Simulation summary

[PBEsol ΔSCF, scaled to measurement] orthorhombic Sr2Si5N8 in Pmn21, #31: energy of the first 4f→5d absorption band of Ce³⁺ = 2.90 eV, Ce³⁺ 5d → 4f emission band position = 2.55 eV